Simulation summary

r2SCAN+D3(BJ) predicts that Au2Ga2S3Se in R3m has a volume of 24 A^3/atom. r²SCAN predicts that Al3GaBP5 in Cm (-1% uniaxial strain along [001]) has a hole effective mass (harmonic mean over directions) of 0.307 m_e, an E_strain of 0.702 meV atom⁻¹ and a longitudinal stress in uniaxial tension (+) or compression (−) of -1.196 GPa. SevenNet-l3i5 (machine-learned potential) gives TaFe2P2 in P-3m1 an elastic stiffness c44 of 93.89 GPa, a Poisson's ratio (Hill) of 0.345, a polycrystalline longitudinal elastic wave velocity vl of 5.970 km/s, a polycrystalline shear wave velocity of 2.904 km/s and a Debye temperature from elastic wave velocities of 409.1 K. rev-vdW-DF2 gives ReSSe in P3m1 an elastic stiffness c33 of 57.58 GPa, an elastic stiffness c44 of 12.65 GPa and a Poisson's ratio (Hill) of 0.300. GGA-PBEsol gives MgTaCo2 in Fm-3m a volume of 13 A^3/atom. HSE predicts that ordered Ga0.5In0.5P0.5As0.5 in Pmm2 (0.5 GPa) has a unit-cell edge length a of 4.054 Å, a b-axis lattice constant of 4.079 Å, a lattice parameter c of 5.805 Å, a density ρ of 5.025 g/cm³, a ⟨dNN⟩ of 2.453 Å and a shortest bond length from P to its first coordination sphere of 2.406 Å. HSE gives Ca2ScBiO6 in Fm-3m a density ρ of 5.276 g/cm³, a ⟨dNN⟩ of 2.205 Å, a unit-cell edge length a of 8.151 Å and an average of the 12 shortest interatomic distances from the Ca site of 2.882 Å. PET-OMat-S (machine-learned potential) predicts that TaMo3Ni2Co2 in Fmm2 has a lowest zone-centre optic mode frequency (negative when imaginary) of 87.99 1/cm. r²SCAN predicts that C7H6ClNO2 in P-1 (3 GPa) has a hole effective mass (harmonic mean over directions) of 3.063 m_e. HISS predicts that Lu2Cu2SrPbSe6 in Amm2 has a theoretical lowest direct band-gap energy E_dir of 2.678 eV. GGA-PBEsol predicts that Ru2FeNiAl4 in P4mm has a polycrystalline shear wave velocity of 3.925 km/s and a Debye temperature from elastic wave velocities of 561.1 K. SCAN+rVV10 gives L10 iron platinum a density of electronic states g(E) within roughly 0.2 eV on either side of the Fermi level of 0.578 states/eV per atom, a mean Fermi velocity ⟨vF⟩ of 5.737 10⁵ m/s, a spin polarization around the Fermi energy of -51.17 % and a largest on-site spin moment of 3.209 μ_B. When FePt (P4/mmm) is measured, the ordered moment is 2.8 μB (for Fe, by neutron diffraction, on a bulk sample). GGA-PBEsol predicts that FrInCu2S2 in C2/m has a ΔHf of -0.4 eV/atom. GGA-PBEsol predicts that Nb3Cr in Immm (remark: without LO-TO splitting) has a highest optical phonon frequency at Γ of 256 1/cm. HSE predicts that Zr3GeN in Cmcm has a Debye temperature from elastic wave velocities of 490.0 K. HSEsol gives ordered Cu2Al0.5Ga0.5 in Pmc21 (at the lattice parameters of Au4AlGa) a density of electronic states g(E) within roughly 0.4 eV on either side of the Fermi level of 0.250 states/eV per atom. r2SCAN+rVV10 predicts that Nb5WCo4 in P4/mmm has a volume of 14 A^3/atom. GGA-PBEsol predicts that LiAgAlInS4 in I-4 has a volume of 22 A^3/atom. LDA gives HfIrSn in Pnma a theoretical E_gap of 0.0 eV. MACE-MPA-0 (machine-learned potential) predicts that TaCu2Al5 in I4/mmm has a G_Hill of 65.44 GPa, a VRH-averaged elastic modulus E of 170.3 GPa, an elastic stiffness c11 of 214.6 GPa, an elastic stiffness c12 of 110.4 GPa, an elastic stiffness c13 of 112.7 GPa and an elastic stiffness c33 of 189.0 GPa. vdW-DF-cx predicts that TaWSi4 in P4/nmm has a theoretical E_gap of 0.0 eV. PET-OMat-S (machine-learned potential) gives PtPd3Ni4 in I4/mmm a ΔHf of 0.0 eV/atom. GGA-PBEsol predicts that SrAgTeBr in P4/nmm (remark: without LO-TO splitting) has a highest optical phonon frequency at Γ of 165 1/cm. r²SCAN gives ordered Hf0.5Ti0.5MoSi2 in Pmm2 (1.5 GPa) a maximum first-shell Hf–neighbour separation r_max of 3.172 Å and a ΔV/V of -0.929 %.